Simulation summary

Task: estimate the DFT-HSE06 result for Ca2MgRu2 (Immm).
Answer: calculated bandgap energy 0.00 eV

Q: What does PET-OMAD-S (machine-learned potential) give for ordered InP0.5As0.5 (P-4m2)?
A: The C44 is 36.99 GPa, the ν_H is 0.295, the empirically estimated Vickers hardness is 4.175 GPa, the isotropic aggregate V_P is 4.276 km s⁻¹, the S-wave velocity of the polycrystalline material is 2.306 km s⁻¹ and the elastic Debye temperature θ_D is 256.1 K.

Q: What does LMBJ give for ordered Sn0.25Ge0.5Si0.25S2 (P-4)?
A: The conduction-band effective mass is 0.81 m0.

Task: estimate the HISS result for CdHg5Se2Te4 (Cm) (P = 2 GPa).
Answer: calculated bandgap energy 0.40 eV

Q: What does DFT-HSE06 give for EuGa3La2 (P4/mmm)?
A: The incompressibility is 46 GPa.

Task: estimate the DFT-r2SCAN result for Ag3AuSeTe (R3) ((0001)-plane biaxial strain: -1.6%).
Answer: total energy per atom referenced to zero strain 3.339 meV/atom and average in-plane stress (tensile positive) -1.398 GPa

Q: What does DFT-PBEsol give for C4Cd3N8Sr (R-3m)?
A: The cell volume per atom is 13.9 Å3/atom.

Task: estimate the DFT-PBEsol result for HfZr2Nb6Mo3 (Cmmm) (remark: doubtful: the k-mesh, or the interpolation on it, may be too coarse).
Answer: unit-cell edge length a 4.555 angstrom and length of lattice vector b 13.69 angstrom

Task: estimate the DFT-PBEsol result for rock-salt caesium fluoride ((001)-plane biaxial strain: +1.5%) (remark: without LO-TO splitting).
Answer: highest-frequency Γ mode without LO–TO splitting 126 cm⁻¹
As measured, CsF (Fm-3m) has a highest zone-centre phonon of 127 cm⁻¹ (film, far-infrared transmission).

Task: estimate the SevenNet-0 (machine-learned potential) result for CTa2V (P63/mmc) (remark: without LO-TO splitting).
Answer: highest-frequency Γ mode without LO–TO splitting 636 cm⁻¹

Task: estimate the MACE-MPA-0 (machine-learned potential) result for Au4La5Li2Y (I4mm).
Answer: G_Hill 15.19 GPa, Young's modulus (Voigt–Reuss–Hill average) 40.72 GPa, C11 73.33 GPa, C12 30.40 GPa, C13 32.25 GPa and C33 51.93 GPa

Task: estimate the DFT-r2SCAN result for chalcopyrite cadmium germanium diarsenide (uniaxial strain ε = +1.5% along [110]).
Answer: unit-cell edge length a 6.025 angstrom, cell length c 11.20 angstrom, ρ_calc 5.472 g/cm3, mean NN distance 2.496 angstrom, shortest center-to-vertex distance in the As coordination polyhedron 2.445 angstrom and distance from arsenic to the furthest atom in its first coordination sphere 2.664 angstrom
In the lab, unstrained CdGeAs2 (I-42d) shows a = 5.943, c = 11.216 Å (298 K, X-ray diffraction). In the lab, unstrained CdGeAs2 (chalcopyrite, I-42d) shows a density of 5.6 g/cm³ (pycnometric).

Q: What does WC give for ordered Mg0.25Hg0.5Zn0.25Te (R3m)?
A: The formation energy per atom is -0.34 eV/atom.

Q: What does rVV10 give for Ge5P6Pb (Cm)?
A: The formation energy per atom is 0.09 eV/atom.

Q: What does EAM (force field) give for D03 AlCu3?
A: The cell volume per atom is 11.3 Å3/atom.

Task: estimate the HSE06+D3(BJ) result for ordered VS1.5Se0.5 (Pm).
Answer: largest single-site spin moment (m_max) 1.065 μ_B

Task: estimate the HSE12s+SOC result for cubic perovskite BaMoO3 (Pm-3m) (-3% strain along the [111] axis, no transverse cell relaxation).
Answer: softest optical mode frequency at q = 0 (negative if unstable) 152.7 cm⁻¹

Task: estimate the DFT-PBEsol result for AuI2Rb3 (Immm).
Answer: incompressibility 11 GPa

Task: estimate the PET-MAD-S 1.6 (machine-learned potential) result for AgPdS4V2 (P-3m1).
Answer: formation energy per atom -0.84 eV/atom

Task: estimate the MS0 result for Pd2SrZr (P4/mmm).
Answer: D(E) averaged from about 0.2 eV below to about 0.2 eV above E_F 0.613 states/eV per atom

Task: estimate the DFT-HSE06 result for GaIn3N3Sb (Pmm2).
Answer: cell volume per atom 17.7 Å3/atom

Q: What does PBEsol+SOC give for NiO (nickelous oxide) (R-3m) (uniaxial strain ε = -2% along [1-100])?
A: The total magnetic moment per atom is 0.00 Bohr magnetons per atom.

Q: What does AM05 give for PtSiTi (P-62m)?
A: The cell volume per atom is 14.5 Å3/atom.

Task: estimate the DFT-HSE06 result for AlCuRu2 (P4mm).
Answer: softest optical mode frequency at q = 0 (negative if unstable) 164.4 cm⁻¹